Simulation summary

* rhombohedral RbO3Cl (#160): PBE (remark: doubtful) lattice constant c 9.224 Å; vs experiment: a = 6.089, c = 8.174 Å (298 K, X-ray powder diffraction)